{"compound": "CaTiB4", "space_group": "P6/mmm", "method": "WC", "density of states within about 0.2 eV of the Fermi level [states/eV per atom]": 0.322}
{"compound": "cubic perovskite NbBaO3", "system": "at 15 GPa", "method": "HSEsol", "calculated band gap [eV]": 0.0}
{"compound": "SnCo2Zr", "space_group": "I4/mmm, no. 139", "method": "r2SCAN", "net moment [μB per atom]": 0.5, "experiment": "SnCo2Zr (L2_1, Fm-3m): saturation moment per atom 0.378 μB"}
{"compound": "InAlHf2Sc4C2", "space_group": "I4/mmm, no. 139", "method": "rSCAN", "remark": "doubtful: it includes the strain energy of another functional's geometry", "energy of mixing from Sc2HfInC and Sc2HfAlC in the P4/mmm structure [meV/atom]": 1.037}
{"compound": "GaInTe", "space_group": "P3m1, no. 156", "method": "AM05", "density of states within about 0.2 eV of the Fermi level [states/eV per atom]": 0.327, "mean Fermi velocity [10⁵ m/s]": 8.006}
{"compound": "NbLu3O7", "space_group": "Cmcm, no. 63", "method": "SevenNet-l3i5 (machine-learned potential)", "lowest optical phonon at the zone centre (negative if imaginary) [cm⁻¹]": -92.00}
{"compound": "Hf2Ge", "space_group": "I4/mcm, no. 140", "system": "+4.5% uniaxial strain along [100]", "method": "PET-OMat-S (machine-learned potential)", "volume [Å³ per atom]": 20}
{"compound": "HfN", "space_group": "P-62m, no. 189", "method": "LDA", "energy of formation [eV per atom]": -1.9, "experiment": "HfN (B1, Fm-3m): formation enthalpy -1.91 eV/atom (298 K)"}
{"compound": "AlWTi2", "space_group": "Fm-3m, no. 225", "method": "PET-OMAD-S (machine-learned potential)", "energy of formation [eV per atom]": -0.2}
{"compound": "V2MgO6", "space_group": "C2/m, no. 12", "method": "HISS+SOC", "calculated smallest direct gap [eV]": 5.311}
{"compound": "anticotunnite Li2O", "system": "-0.5% uniaxial strain along [010]", "method": "rigid-ion Morse (force field)", "volume [Å³ per atom]": 8, "experiment": "unstrained Li2O (Fm-3m): volume 8.18 Å³/atom (diffraction)"}
{"compound": "ordered In0.25Ga0.75Sb", "space_group": "R3m, no. 160", "method": "PET-OMat-S (machine-learned potential)", "volume [Å³ per atom]": 32}
{"compound": "Zn3Cd2STe4", "space_group": "R3m, no. 160", "method": "PBEsol+U", "remark": "doubtful: the gap is so narrow that the bands may be inverted", "mean electron mass [electron masses]": 0.07}
{"compound": "InAuSc2", "space_group": "P4/mmm, no. 123", "system": "at 2 GPa", "method": "r2SCAN", "lattice constant a [Å]": 3.343, "lattice constant c [Å]": 7.325, "density [g/cm³]": 8.150, "mean distance to the nearest neighbour [Å]": 2.950, "shortest distance from Sc to its first shell of neighbours [Å]": 2.908, "longest distance from Sc to its first shell of neighbours [Å]": 3.387}
{"compound": "CaLaCoGa", "space_group": "F-43m", "method": "HSEsol", "remark": "not the ground state; without LO-TO splitting", "top optical phonon [cm⁻¹]": 187}
{"compound": "NbIO4F2", "space_group": "P1, no. 1", "method": "SCAN+rVV10", "energy of formation [eV per atom]": -2.0}
{"compound": "Zr2TiHfS6Se2", "space_group": "Cm, no. 8", "method": "LDA", "hole mass (harmonic mean over directions) [m_e]": 0.252}
{"compound": "delafossite CuLaO2", "system": "+1.2% biaxial strain in the (0001) plane", "method": "rev-vdW-DF2", "volume [Å³ per atom]": 19, "experiment": "unstrained CuLaO2 (R-3m): volume 18.10 Å³/atom (diffraction)"}
{"compound": "MgZr2Rh", "space_group": "P4mm", "system": "+0.5% uniaxial strain along [110]", "method": "HSE06", "volume [Å³ per atom]": 20}
{"compound": "Mg2CdZnTe4", "space_group": "P3m1", "method": "PBEsol", "elastic Debye temperature [K]": 176.8}
{"compound": "Be2Si2P3As", "space_group": "C2", "method": "N12", "remark": "doubtful", "static permittivity": 10}
{"compound": "TiRb2Cl4Br2", "space_group": "I4/mmm, no. 139", "system": "+2.4% biaxial strain in the (001) plane", "method": "PBEsol", "remark": "without LO-TO splitting", "top optical phonon [cm⁻¹]": 326}
{"compound": "Na2GeMoN4", "space_group": "I-4, no. 82", "system": "-1.6% uniaxial strain along [001]", "method": "r2SCAN", "energy relative to the unstrained cell [meV/atom]": 0.615, "uniaxial stress, positive in tension [GPa]": -0.860}
{"compound": "VTaZr2N4", "space_group": "P3m1, no. 156", "method": "MACE-MPA-0 (machine-learned potential)", "elastic constant C44 [GPa]": 112.6, "Poisson's ratio (Hill average)": 0.274, "longitudinal speed of sound in a polycrystal [km/s]": 7.010, "transverse speed of sound in a polycrystal [km/s]": 3.912, "elastic Debye temperature [K]": 584.3}
{"compound": "ZnS", "space_group": "P6_3mc, no. 186", "system": "+1% uniaxial strain along [1-100]", "method": "r2SCAN+D3(BJ)-ATM", "volume [Å³ per atom]": 19, "experiment": "unstrained ZnS (16-layer polytype, P63mc): volume 19.78 Å³/atom (diffraction)"}
{"compound": "InAu2Pd", "space_group": "P4/mmm, no. 123", "method": "PBEsol", "density of states within about 0.2 eV of the Fermi level [states/eV per atom]": 0.444, "mean Fermi velocity [10⁵ m/s]": 6.830, "shear modulus (Hill average) [GPa]": 30.26, "Young's modulus (Hill average) [GPa]": 85.25, "elastic constant C11 [GPa]": 181.8, "elastic constant C12 [GPa]": 145.1}
{"compound": "MgSeO4", "space_group": "I-4", "system": "-0.75% biaxial strain in the (001) plane", "method": "PBE0+SOC", "calculated band gap [eV]": 7.1}
{"compound": "GaInTiY", "space_group": "F-43m, no. 216", "system": "on the lattice of YScInGa", "method": "rev-vdW-DF2", "calculated band gap [eV]": 0.0}
{"compound": "ferroelectric LiNbO3", "space_group": "R3c", "system": "+1.2% uniaxial strain along [0001]", "method": "GW (G0W0 from HSE06)", "calculated band gap [eV]": 5.6, "experiment": "unstrained LiNbO3 (R3c): optical gap 3.81 eV (powder, direct allowed Tauc fit, UV-Visible Tauc plot)"}
{"compound": "SnLi2GeSe3S", "space_group": "Cm, no. 8", "system": "-0.8% biaxial strain in the (100) plane", "method": "PBEsol", "lowest optical phonon at the zone centre (negative if imaginary) [cm⁻¹]": 49.97, "mean electronic relative permittivity": 9.367, "long-wavelength refractive index (mean over directions)": 3.061}
{"compound": "V2TaC2", "space_group": "C2/c", "method": "r2SCAN", "mean distance from the V site to its 4 nearest neighbours [Å]": 2.053}
{"compound": "ZrTl2Br5I", "space_group": "I4mm, no. 107", "system": "on the lattice of Cs2ZrBr5I", "method": "PBEsol", "calculated smallest direct gap [eV]": 2.014}